First-principles data

* Ra3CuBeO5 (P2_1/m): DFT-r2SCAN (remark: the magnetic order is undecided) largest site-resolved magnetic moment 0.56 μB, saturation magnetic polarisation Js 0.06 T, magnetic energy difference ΔE = E_other − EFM (lowest-energy other order) 0.0 meV per magnetic atom
* Li2VO2 (P-3m1): DFT-r2SCAN largest site-resolved magnetic moment 2.15 μB, saturation magnetic polarisation Js 0.00 T, magnetic energy difference ΔE = E_other − EFM (lowest-energy other order) -219 meV per magnetic atom
* Ti7Cl16 (Pnnm): r²SCAN+rVV10 (remark: the magnetic order is undecided) largest site-resolved magnetic moment 1.39 μB, saturation magnetic polarisation Js 0.00 T
* Ag3F8 (P-1): DFT-r2SCAN largest site-resolved magnetic moment 0.53 μB, saturation magnetic polarisation Js 0.00 T, magnetic energy difference ΔE = E_other − EFM (lowest-energy other order) -3 meV per magnetic atom
* CdMn3S4 (P-43m): DFT-r2SCAN largest site-resolved magnetic moment 4.19 μB, saturation magnetic polarisation Js 0.00 T, magnetic energy difference ΔE = E_other − EFM (lowest-energy other order) -130 meV per magnetic atom
* LiAgF3 (P2_1/c): DFT-r2SCAN largest site-resolved magnetic moment 0.46 μB, saturation magnetic polarisation Js 0.00 T, magnetic energy difference ΔE = E_other − EFM (lowest-energy other order) -76 meV per magnetic atom
* L12 CrPt3 (Pm-3m): DFT-PBE largest site-resolved magnetic moment 2.74 μB, saturation magnetic polarisation Js 0.52 T, Fermi-level spin polarization magnitude 57 %, magnetic energy difference ΔE = E_other − EFM (lowest-energy other order) 27.5 meV per magnetic atom [measured: ordered moment = 2.22 μB (for Cr, 300 K, ordered alloy), saturation moment per atom = 0.545 μB (Cu3Au type, 0 K, ordered state)]
* KCrO2Cl2 (P-1): DFT-r2SCAN largest site-resolved magnetic moment 2.35 μB, saturation magnetic polarisation Js 0.08 T, magnetic energy difference ΔE = E_other − EFM (lowest-energy other order) 0.0 meV per magnetic atom
* vanadium(III) oxyfluoride (Ama2): r²SCAN+rVV10 largest site-resolved magnetic moment 1.57 μB, saturation magnetic polarisation Js 0.72 T, Fermi-level spin polarization magnitude 100 %, magnetic energy difference ΔE = E_other − EFM (lowest-energy other order) 54 meV per magnetic atom
* Cu2IO6 (P2_12_12): DFT-r2SCAN largest site-resolved magnetic moment 0.92 μB, saturation magnetic polarisation Js 0.12 T, Fermi-level spin polarization magnitude 75 %, magnetic energy difference ΔE = E_other − EFM (lowest-energy other order) -25 meV per magnetic atom
* V4O4Cl (Pmmn): r²SCAN+rVV10 largest site-resolved magnetic moment 1.95 μB, saturation magnetic polarisation Js 0.00 T, Fermi-level spin polarization magnitude 0.0 %, magnetic energy difference ΔE = E_other − EFM (lowest-energy other order) -311 meV per magnetic atom
* CsTiO2 (I-4): r²SCAN+U largest site-resolved magnetic moment 0.66 μB, saturation magnetic polarisation Js 0.15 T, magnetic energy difference ΔE = E_other − EFM (lowest-energy other order) 9 meV per magnetic atom
* Li7Ni2Cl11 (C2/m): r²SCAN+U (remark: the magnetic order is undecided) largest site-resolved magnetic moment 1.68 μB, saturation magnetic polarisation Js 0.12 T, magnetic energy difference ΔE = E_other − EFM (lowest-energy other order) 0.0 meV per magnetic atom
* BaCrS2 (P4/nmm): r²SCAN+rVV10 largest site-resolved magnetic moment 3.28 μB, saturation magnetic polarisation Js 0.00 T, magnetic energy difference ΔE = E_other − EFM (lowest-energy other order) -5 meV per magnetic atom
* Li4Cu2PdO5 (Pmmm): DFT-r2SCAN largest site-resolved magnetic moment 0.57 μB, saturation magnetic polarisation Js 0.00 T, magnetic energy difference ΔE = E_other − EFM (lowest-energy other order) -135 meV per magnetic atom
* RbV2S2F (P4/mmm): DFT-r2SCAN largest site-resolved magnetic moment 2.01 μB, saturation magnetic polarisation Js 0.00 T, magnetic energy difference ΔE = E_other − EFM (lowest-energy other order) -378.8 meV per magnetic atom
* Mn2RhSe4 (Imma): r²SCAN+rVV10 largest site-resolved magnetic moment 4.10 μB, saturation magnetic polarisation Js 0.00 T, Fermi-level spin polarization magnitude 0.0 %, magnetic energy difference ΔE = E_other − EFM (lowest-energy other order) -25 meV per magnetic atom
* copper(II) niobate (P2_1/c): DFT-r2SCAN (remark: the magnetic order is undecided) largest site-resolved magnetic moment 0.69 μB, saturation magnetic polarisation Js 0.00 T, magnetic energy difference ΔE = E_other − EFM (lowest-energy other order) 0.0 meV per magnetic atom
* AgCu3V4O12 (Im-3): DFT-r2SCAN largest site-resolved magnetic moment 0.53 μB, saturation magnetic polarisation Js 0.00 T, Fermi-level spin polarization magnitude 100 %
* Pb2FeSbO6 (C2/m): DFT-r2SCAN largest site-resolved magnetic moment 3.90 μB, saturation magnetic polarisation Js 0.00 T, magnetic energy difference ΔE = E_other − EFM (lowest-energy other order) -57 meV per magnetic atom
* RbMnFeS3 (C2/m): DFT-r2SCAN largest site-resolved magnetic moment 3.63 μB, saturation magnetic polarisation Js 0.00 T, magnetic energy difference ΔE = E_other − EFM (lowest-energy other order) -498 meV per magnetic atom
* MnPdAu (P4/nmm): DFT-r2SCAN largest site-resolved magnetic moment 4.12 μB, saturation magnetic polarisation Js 0.00 T, Fermi-level spin polarization magnitude 0.0 %, magnetic energy difference ΔE = E_other − EFM (lowest-energy other order) -45.6 meV per magnetic atom
* SrGeOsO5 (C2/c): DFT-r2SCAN largest site-resolved magnetic moment 0.61 μB, saturation magnetic polarisation Js 0.00 T, magnetic energy difference ΔE = E_other − EFM (lowest-energy other order) -96.3 meV per magnetic atom
* ZnFe2F8 (C2/m): r²SCAN+U largest site-resolved magnetic moment 4.03 μB, saturation magnetic polarisation Js 0.00 T, magnetic energy difference ΔE = E_other − EFM (lowest-energy other order) -11 meV per magnetic atom
* MgCoSi2O6 (C2/c): r²SCAN+U largest site-resolved magnetic moment 2.58 μB, saturation magnetic polarisation Js 0.00 T, magnetic energy difference ΔE = E_other − EFM (lowest-energy other order) -1 meV per magnetic atom
* double perovskite LiSr2OsO6: DFT-r2SCAN largest site-resolved magnetic moment 0.44 μB, saturation magnetic polarisation Js 0.10 T, Fermi-level spin polarization magnitude 99 %, magnetic energy difference ΔE = E_other − EFM (lowest-energy other order) 15 meV per magnetic atom
* LiCo2BS4 (I-4): DFT-r2SCAN largest site-resolved magnetic moment 2.22 μB, saturation magnetic polarisation Js 0.00 T, magnetic energy difference ΔE = E_other − EFM (lowest-energy other order) -153 meV per magnetic atom
* Li2Fe(SO4)2 (P-3): r²SCAN+U (remark: the magnetic order is undecided) largest site-resolved magnetic moment 3.54 μB, saturation magnetic polarisation Js 0.31 T, magnetic energy difference ΔE = E_other − EFM (lowest-energy other order) 0.0 meV per magnetic atom [measured: Li2Fe(SO4)2 (P21/c): ordered moment = 3.23 μB (for Fe, 1.85 K, neutron powder diffraction)]
* MoO(PO4) (Cc): r²SCAN+U largest site-resolved magnetic moment 0.43 μB, saturation magnetic polarisation Js 0.00 T, magnetic energy difference ΔE = E_other − EFM (lowest-energy other order) -5.7 meV per magnetic atom
* Ba2Mn2BiSb3 (Imm2): r²SCAN+rVV10 largest site-resolved magnetic moment 4.19 μB, saturation magnetic polarisation Js 0.00 T, magnetic energy difference ΔE = E_other − EFM (lowest-energy other order) -300.5 meV per magnetic atom
* KCuMnF6 (P2/m): DFT-r2SCAN (remark: the magnetic order is undecided) largest site-resolved magnetic moment 3.26 μB, saturation magnetic polarisation Js 0.37 T, magnetic energy difference ΔE = E_other − EFM (lowest-energy other order) -104 meV per magnetic atom
* CaMn2N2 (I4/mmm): DFT-r2SCAN largest site-resolved magnetic moment 3.09 μB, saturation magnetic polarisation Js 0.00 T, magnetic energy difference ΔE = E_other − EFM (lowest-energy other order) -471 meV per magnetic atom